At the r2SCAN level, ordered Sr5N2Se0.5S1.5 in P1, #1 (-3% (010) biaxial strain, out-of-plane dimension fixed) shows an effective mass of electrons of 0.33 mₑ.
At the r2SCAN+D3(BJ) level, C26H12Br4GaS14 in P2_1/m, #11 (-0.8% biaxial strain parallel to (001)) shows a DOS within ~0.4 eV of EF of 0.052 states/eV per atom.
According to GFN1-xTB (tight binding), ordered Zr0.125Ti0.875S in P-6m2, #187 has a DOS within ~0.4 eV of EF of 2.680 states/eV per atom.
According to HSE06+D3(BJ), CH8N4O4Te in P-1, #2 (-1% biaxial strain parallel to (100)) has a theoretical VBM–CBM gap of 4.5 eV.
At the BEEF-vdW level, VPbO3 in P2_1/m, #11 shows a V/N of 16 A^3/atom. Experiment gives VPbO3 (P4mm) a volume of 13.53 Å³/atom (300 K, diffraction).
According to rev-vdW-DF2, MoNb2TaS8 in P-6m2, #187 has an enthalpy of formation of -1.2 eV/atom.
At the r2SCAN level, Ti4N2O5 in I4cm, #108 (using the Zr4N2O5 cell parameters) shows a lowest optical-branch frequency at the BZ center (negative for an imaginary mode) of -88.46 cm-1.
At the r2SCAN level, Bi3AgAs2Te2 in P-4m2, #115 shows a V/N of 36 A^3/atom.
At the r2SCAN level, GST124 in R-3m, #166 shows a DOS within ~0.2 eV of EF of 0.327 states/eV per atom.
At the SevenNet-l3i5 (machine-learned potential) level, lead metaantimonate in P-31m, #162 (+1.5% [1-100] uniaxial strain) shows a V/N of 15 A^3/atom. In the lab, unstrained PbSb2O6 (P-31m) shows a volume of 14.49 Å³/atom (diffraction).
According to r2SCAN, ordered CuCo2Sn0.75Si0.25 in R-3m, #166 has a net magnetic moment μ of 0.5 μB per atom.
At the r2SCAN level, MnAg2BaTe4 in I222, #23 shows a V/N of 32 A^3/atom.
At the vdW-DF2 level, GeSnTe4 in Cmc21 shows a DOS within ~0.4 eV of EF of 0.415 states/eV per atom.
According to LDA, MoNbTe4 in Amm2, #38 has a DOS within ~0.2 eV of EF of 0.616 states/eV per atom.
According to PBEsol, AlFe4Si3 in P4/mmm, #123 (-0.8% biaxial strain parallel to (100)) has a DOS within ~0.2 eV of EF of 0.437 states/eV per atom, an energy difference ΔE with respect to the unstrained lattice of 2.246 meV atom⁻¹ and an avg. in-plane stress (+ = tension) of -4.314 GPa.
At the MACE-MPA-0 (machine-learned potential) level, Mn2SeTe in P3m1 (remark: not the ground state) shows an enthalpy of formation of -0.3 eV/atom.
According to PET-OMAD-S+D3(BJ) (machine-learned potential), SnTl4Se8 in R3m, #160 (-2.25% [0001] uniaxial strain, lateral dimensions fixed) has an energy difference ΔE with respect to the unstrained lattice of 2.857 meV atom⁻¹ and a tension-positive uniaxial stress of -1.516 GPa.
According to r2SCAN, In6Ag2AuPd in P2, #3 has a density ρ of 8.884 g/cc, an avg. NN distance rNN of 2.773 angstrom, a cell parameter a of 5.900 angstrom, a b-axis length of 6.159 angstrom, a cell parameter along the c axis of 6.573 angstrom and a β angle of the conventional unit cell of 109.0 degrees.
At the HSE06 level, Al3N2P in Cmc2_1, #36 shows a theoretical direct gap Eg,dir of 3.539 eV.
According to vdW-DF-cx, WNbSe2Te2 in P3m1, #156 (+1% biaxial strain parallel to (0001)) has a theoretical VBM–CBM gap of 0.0 eV.
At the LDA level, C10H12N4O5S in P1, #1 (remark: doubtful) shows a mh* (harmonic average over directions) of 4.170 mₑ.
According to r2SCAN, Al8Ni2Co in P-1, #2 (using the CoNi2Sn8 cell parameters) has a Debye temperature ΘD from the average sound velocity of 295.3 K.
According to HISS, C2H9N4S4P in Cc, #9 has an effective mass of electrons of 2.51 mₑ.
At the r2SCAN level, Fe3Mn8Nb in P3m1, #156 (remark: doubtful: it relaxed to a cell whose proportions differ from the given one's by over 8%) shows a c13 of 32.87 GPa, a c33 of 194.9 GPa, a c44 of 77.97 GPa, a max. atomic spin moment ms of 3.184 Bohr magnetons, a Poisson's ratio (Voigt–Reuss–Hill average) of 0.116 and a polycrystalline longitudinal sound velocity of 5.053 km s⁻¹.